First-principles data

LaIr2Zn2B (P4/mmm), neutral Zn-on-B antisite, 24-atom cell, from the pure elements
functional: LDA
remark: doubtful: it includes the strain energy of another functional's geometry
formation energy: 1.7 eV

MgSO$_4$(110) (I4$_1$/amd), 7.0 Å film
functional: HSE06
calculated lowest direct band-gap energy E$_{dir}$: 6.991 eV

InNbO$_4$ (P2/c), Ag$_{\mathrm{In}}$ center, 1 in 4
functional: WC
total magnetic moment per cell: 1.981 μB
highest spin moment of any atom: 0.683 μB

La5P4S (I4/mmm), (110) surface, 11.9 Å film
functional: PBEsol
density of states within about 0.2 eV of the Fermi energy: 0.234 states/eV per atom

Ru$_2$GeSi(110) (Fm$\bar{3}$m), 6.3 Å film
functional: HSEsol
density of states within about 0.2 eV of the Fermi energy: 0.402 states/eV per atom

Ta$_6$Nb (R$\bar{3}$), Nb$_{\mathrm{Ta}}^{0}$ center, 35-atom cell
functional: PBEsol
density of states within about 0.4 eV of the Fermi energy: 1.348 states/eV per atom

Y$_6$Au$_4$AlGa (I4/mmm)
functional: mBEEF
density of states within about 0.4 eV of the Fermi energy: 0.515 states/eV per atom
excess enthalpy over a mechanical mixture of P4/mmm Y$_3$Au$_2$Al and P4/mmm Y$_3$Au$_2$Ga: 4.399 meV per atom

Nb$_2$Sn (I4/mmm)
functional: r2SCAN
lattice parameter a: 3.551 Å
c-axis lattice parameter: 9.109 Å

alpha-Ga$_2$O$_3$
functional: r²SCAN+D3(BJ)
remark: doubtful: it includes the strain energy of another functional's geometry
formation energy: -2.1 eV atom⁻¹
experimental value: Ga2O3 (C2/m): formation enthalpy = -259.9 kcal/mol, or -2.254 eV/atom (298 K)

alpha-PbO2-type SnO$_2$(110) (Pbcn), 3.7 Å film
functional: r²SCAN+D3(BJ)-ATM
ionisation energy: 8.0 eV
experimental value: SnO2 (rutile, P42/mnm): ionisation energy = 8.5 eV

YAgAl$_4$Ge$_2$(10$\bar{1}$0) (R$\bar{3}$m), 3.6 Å film
functional: r2SCAN
density of states within about 0.2 eV of the Fermi energy: 0.528 states/eV per atom

HfCu$_2$Si$_2$ (I4/mmm), Pb$_{\mathrm{Si}}$ center, 1 in 10
functional: HSE12s
density of states within about 0.4 eV of the Fermi energy: 0.251 states/eV per atom

NbGaF$_6$ (P312)
functional: PBEsol
lattice parameter a: 5.616 Å
c-axis lattice parameter: 5.453 Å

TiWAs$_2$ (Pmc2$_1$)
functional: PBEsol
average volume per atom: 16 Å³/atom

Nb3Si2 (P4/mbm), (101) surface, 7.7 Å film
functional: r2SCAN
electron work function: 3.8 eV

TiMo$_3$(010) (P2$_1$/m), 4.4 Å film
functional: r2SCAN
mean nearest-neighbor separation: 2.515 Å
extent of the slab's atomic coordinates along the surface normal: 2.121 Å
minimum interatomic distance: 2.478 Å

CaScS$_2$ (R$\bar{3}$m), V$_{\mathrm{Sc}}^{0}$ center, 28-atom cell, from the pure elements
functional: r2SCAN
formation energy: 1.6 eV

Hf$_2$MoPtSi$_2$ (Pmc2$_1$)
functional: HSE06
density of states within about 0.4 eV of the Fermi energy: 0.497 states/eV per atom

PbTe$_2$(001) (Pnnm), 4.7 Å film
functional: HISS+SOC
calculated lowest direct band-gap energy E$_{dir}$: 0.947 eV

La$_4$Ir$_2$Rh (C2/m)
functional: HSE06
remark: doubtful: it includes the strain energy of another functional's geometry
formation energy: -0.8 eV atom⁻¹

trigonal HfSnTe₄ (#156)
functional: LDA
density of states within about 0.4 eV of the Fermi energy: 0.415 states/eV per atom

keatite (SiO$_2$)
functional: HSE06
remark: doubtful: it includes the strain energy of another functional's geometry
formation energy: -2.9 eV atom⁻¹
experimental value: SiO2 (alpha, P3121): formation enthalpy = -910.94 kJ/mol (298 K)

NiCu$_6$Zn (P4/mmm), H$_{\mathrm{i}}^{0}$ center, 32-atom cell, from the pure elements
functional: PBEsol
formation energy: 0.1 eV

Zr$_2$Ti$_2$Fe$_2$As$_3$ (Amm2)
functional: LDA
density of states within about 0.4 eV of the Fermi energy: 0.905 states/eV per atom

Ti3Cu2 (I4/mmm), (101) surface, 12.0 Å film
functional: PET-OMat-S (machine-learned potential)
γ$_{surf}$: 2.0 J m-2

Mn$_2$Al$_2$SiGe (Imma)
functional: PET-OMat-S (machine-learned potential)
Voigt–Reuss–Hill shear modulus: 64.49 GPa
modulus of elasticity (Hill average): 165.7 GPa
highest Γ-point phonon frequency of the simulation cell: 387.4 cm^-1
excess enthalpy over a mechanical mixture of P4/nmm MnAlGe and P4/nmm MnAlSi: 5.397 meV per atom
Hill-averaged Poisson ratio: 0.284
longitudinal wave velocity of the polycrystalline aggregate: 6.479 km s⁻¹

TiIn (Pmma)
functional: LDA
remark: doubtful: it includes the strain energy of another functional's geometry
formation energy: -0.2 eV atom⁻¹

Ca3Ag2Al7 (R-3m), Cd substituting for Ag, 1 in 8
functional: AM05
remark: doubtful: it includes the strain energy of another functional's geometry
substitutional energy: 0.4 eV

La$_2$Rh$_4$InSn$_3$ (P$\bar{4}$m2), In$_{\mathrm{Sn}}^{0}$ center (5-fold site), 30-atom cell, from the pure elements
functional: SG4
remark: doubtful: it includes the strain energy of another functional's geometry
formation energy: 0.9 eV

α-Na$_3$AlF$_6$, Si$_{\mathrm{Al}}$ center, 1 in 4
functional: r2SCAN
lattice parameter a: 5.431 Å
unit cell dimension b: 5.642 Å
c-axis lattice parameter: 9.482 Å
mean dopant–neighbour distance over the 6 closest atoms: 1.710 Å
volumetric strain based on volume per atom: 3.599 %

Sc5AgSe6S2 (R3m)
functional: HSE06
density ρ: 4.219 g/cm^3
mean nearest-neighbor separation: 2.560 Å
lattice parameter a: 7.827 Å
c-axis lattice parameter: 19.37 Å
mean separation ⟨d⟩ between sulfur and its 4 closest neighbors: 2.580 Å
mean separation ⟨d⟩ between selenium and its 4 closest neighbors: 2.686 Å

KRuO$_3$(10$\bar{1}$1) (R$\bar{3}$m), 13.4 Å film
functional: r2SCAN
electron work function: 3.2 eV